DFT-PBEsol gives AgGaSe2 [P-4m2] a volume per atom of 24.3 Å^3/atom. When AgGaSe2 (I-42d) is measured, the volume is 24.42 Å³/atom (diffraction).